Computed values

WMo₃S₈ in Imm2, no. 44, -1% [001] uniaxial strain by rev-vdW-DF2 -> mean atomic volume 18 Å³ per atom
SiSn in P6₃/mmc, no. 194 by PBE -> mean atomic volume 23 Å³ per atom
CdInAlO₄ in R3m, no. 160, under 1.5 GPa pressure by PBE -> mean atomic volume 13 Å³ per atom
Ba₃ZrTi₂O₉ in Pmm2, no. 25, under 8 GPa pressure by PET-MAD-S 1.6 (machine-learned potential) -> mean atomic volume 13 Å³ per atom
GeSi₅N₈ in Pm, no. 6, +0.8% equibiaxial strain in (001) by GFN1-xTB (tight binding) -> mean atomic volume 12 Å³ per atom
Lu in P63/mmc by r2SCAN -> mean atomic volume 29 Å³ per atom; vs measured: volume 29.69 Å³/atom (diffraction)
Pt₂Ni₂GeSi₃ in Pm, no. 6 by PET-OMat-S (machine-learned potential) -> mean atomic volume 14 Å³ per atom
In₃GaN₄ in P3m1, no. 156, -1% equibiaxial strain in (0001) by PBEsol -> mean atomic volume 14 Å³ per atom
Pt₂Pd₃RuSi₃ in Pm, no. 6 by PET-OMat-S (machine-learned potential) -> mean atomic volume 15 Å³ per atom
Cd4S3Te in Amm2, +1% biaxial strain in the (010) plane by PBE -> mean atomic volume 29 Å³ per atom
rock salt TaC in Fm3̄m, no. 225 by PBE -> mean atomic volume 11 Å³ per atom; vs measured: volume 11.04 Å³/atom (diffraction)
LaTaO₄ in P2₁/c, no. 14 by SevenNet-l3i5 (machine-learned potential) -> mean atomic volume 14 Å³ per atom; vs measured: LaTaO4 (Cmc21): volume 13.61 Å³/atom (diffraction)
LaYBr3Cl3 in P-6, +1.5% biaxial strain in the (0001) plane by PBE -> mean atomic volume 29 Å³ per atom
PdNiSi in F4̄3m, no. 216 by PET-OMat-S (machine-learned potential) -> mean atomic volume 15 Å³ per atom
CaZnTe2 in R-3m by PBE -> mean atomic volume 28 Å³ per atom
GeSi₃ in P3m1, no. 156 by LDA -> mean atomic volume 20 Å³ per atom